[DFT (r2SCAN)] orthorhombic barium silicide, biaxially strained by +1.6% in the (010) plane: calculated smallest direct gap = 1.203 eV [measured: BaSi2 (Pnma): smallest direct gap = 1.39 eV (film, 500 nm, 295 K, direct absorption edge from photocurrent spectrum)]
[B3PW91] KGeO2H in Cmcm: calculated smallest direct gap = 5.303 eV
[r2SCAN+D4] Rh2O3(II)-type indium sesquioxide, under uniaxial strain of +1.5% in the [010] direction, other dimensions fixed: calculated smallest direct gap = 1.510 eV [measured: unstrained In2O3 (Ia-3): optical gap = 3.7 eV (roughly, the onset of strong absorption, above a weak onset, at an unstated temperature)]
[DFT (LDA)] Sr3BAsO3 in P63/mmc, on the lattice of Ca3BAsO3: calculated smallest direct gap = 2.069 eV
[evGW0@PBEsol] tetragonal RbBr2 in I4/mmm, #139: calculated smallest direct gap = 4.972 eV
[hybrid DFT (HSE06)] tetragonal Ba2Ag2SeTeF2 in P4mm, #99, +3% (100) biaxial strain, out-of-plane dimension fixed: calculated smallest direct gap = 1.935 eV, energy relative to the unstrained cell = 13.29 meV/atom, mean in-plane stress, positive in tension = 2.763 GPa
[DFT (LDA)] rhombohedral ordered AlP0.5Sb0.5 in R3m, #160, P = 1 GPa: calculated smallest direct gap = 0.513 eV
[rVV10] trigonal ZrSn2S5Se in P3m1, #156, biaxially strained by +1.6% in the (0001) plane: calculated smallest direct gap = 1.096 eV
[DSH] orthorhombic Sr3SSe2 in Immm, #71: calculated smallest direct gap = 4.218 eV
[HSE03] rhombohedral PbGe4S2Se3 in R3m, #160: calculated smallest direct gap = 0.335 eV
[DFT (LDA)] cubic Cs2SrCdBr6 in Fm-3m, #225: calculated smallest direct gap = 2.592 eV
[PBE0] rhombohedral ordered In0.6Al0.4P0.6As0.4 in R3m, #160, P = 1.5 GPa: calculated smallest direct gap = 2.225 eV
[B3PW91] tetragonal zirconium nitride iodide (ZrNI) in P4/nmm, #129: calculated smallest direct gap = 3.151 eV
[hybrid DFT (HSE06)] trigonal Be3Zn5S8 in P3m1, #156: calculated smallest direct gap = 4.020 eV
[DD-r2SCANH+SOC] trigonal BiTeF in P3m1, #156: calculated smallest direct gap = 0.854 eV
[hybrid DFT (HSE06)] rhombohedral ordered Sn0.2Si0.3Ge0.5 in R3m, #160: calculated smallest direct gap = 0.291 eV